We ran DFT-r2SCAN on Sr₄IrO₆ (R-3c) and found that its volume is 14.9 Å³ per atom. In the lab, Sr4IrO6 (R-3c) shows a volume of 14.79 Å³/atom (diffraction).
When Eu₂NiCuAl₄ (Pm) is calculated with DFT-r2SCAN, the volume is 19.8 Å³ per atom.
When Li₃AlGa₂O₆ (C2/m) is calculated with DFT-PBEsol, the volume is 8.6 Å³ per atom.
When ZnP₂ (Pna2₁) is calculated with PET-OMat-S+D3(BJ) (machine-learned potential), the volume is 19.4 Å³ per atom. Measurements on ZnP2 (P41212) find a volume of 19.99 Å³/atom (diffraction).
When LaBiO₂IBr (Imm2) is calculated with SevenNet-l3i5+D3(BJ) (machine-learned potential), the volume is 23.7 Å³ per atom.
When Ta3NbNi16Al4 (P-43m) is calculated with DFT-PBEsol, the volume is 12.0 Å³ per atom.
We ran DFT-PBEsol on RbAlBiH (P3m1) and found that its volume is 27.4 Å³ per atom.
When Zr₄WZn₃ (P4/mmm) is calculated with MACE-MPA-0 (machine-learned potential), the volume is 18.7 Å³ per atom.
When Zr2ScRhCu2Al3 (Amm2) is calculated with DFT-r2SCAN, the volume is 16.8 Å³ per atom.
When Hf2Zr2P3O (Cmmm) is calculated with DFT-r2SCAN, the volume is 16.6 Å³ per atom.
We ran DFT-PBEsol on RbK₅AsBi (P-6m2) and found that its volume is 41.4 Å³ per atom.
When Pu₂Zn₃Ga (R-3m) is calculated with DFT-r2SCAN, the volume is 19.0 Å³ per atom.
When ZrTi₃Fe₄H₄ (Fmm2) is calculated with r2SCAN+rVV10 (remark: doubtful: the cells may be in different spin or electronic states, so their differences needn't come from the stated change), the volume is 9.7 Å³ per atom.
We ran DFT-r2SCAN on YbNi2Si2 (I4/mmm) and found that its volume is 14.7 Å³ per atom.
We ran SevenNet-0 (machine-learned potential) on Cs3ScF6 (Fm-3m) and found that its volume is 23.4 Å³ per atom.
We ran Hartree-Fock on CaMgC₃ (Pmn2₁) and found that its volume is 15.5 Å³ per atom.
When Ru₂O₅ (C2/m) is calculated with DFT-r2SCAN, the volume is 12.6 Å³ per atom.
We ran PET-MAD-S 1.6 (machine-learned potential) on HfTa₂Nb₂ (R-3m) and found that its volume is 18.9 Å³ per atom.
When GaNbO4 (P2/c) is calculated with DFT-HSE06, the volume is 10.6 Å³ per atom. Experiment gives GaNbO4 (C2) a volume of 12.59 Å³/atom (diffraction).
We ran PET-MAD-S 1.6 (machine-learned potential) on TaV₅W₄ (P4/mmm) and found that its volume is 14.9 Å³ per atom.
When Sn2TeSe6 (C2/m) is calculated with vdW-DF-C09, the volume is 26.6 Å³ per atom.
We ran DFT-PBEsol on MgZnV₂O₆ (Amm2) and found that its volume is 13.9 Å³ per atom.
We ran DFT-r2SCAN on V6AlSn (Pm-3) and found that its volume is 14.4 Å³ per atom.
When ordered Cs₀.₂Rb₀.₈Br (Immm) is calculated with DFT-HSE06, the volume is 43.9 Å³ per atom.
When MgIrRhAl (F-43m) is calculated with DFT-PBEsol, the volume is 13.8 Å³ per atom.
When Li3PO4 (I-42m) is calculated with MACE-MPA-0 (machine-learned potential), the volume is 10.1 Å³ per atom. Measurements on Li3PO4 (Pnma) find a volume of 9.83 Å³/atom (diffraction).
We ran EAM (force field) on Ta₃W (R-3m) and found that its volume is 17.3 Å³ per atom.
We ran SevenNet-l3i5 (machine-learned potential) on In₃SnBi (P2₁/m) and found that its volume is 29.3 Å³ per atom.
We ran DFT-r2SCAN on Ti₅Ru₆As (Immm) and found that its volume is 14.2 Å³ per atom.
We ran DFT-PBEsol on Ca₂Mg₂Ag₃Au₅In₄ (Cm) and found that its volume is 19.8 Å³ per atom.
We ran DFT-HSE06 on Y₂Fe₂Ga (P2/m) and found that its volume is 19.2 Å³ per atom.
We ran PET-OMAD-S+D3(BJ) (machine-learned potential) on Cu₂CdSnSSe₃ (Cm) and found that its volume is 22.3 Å³ per atom.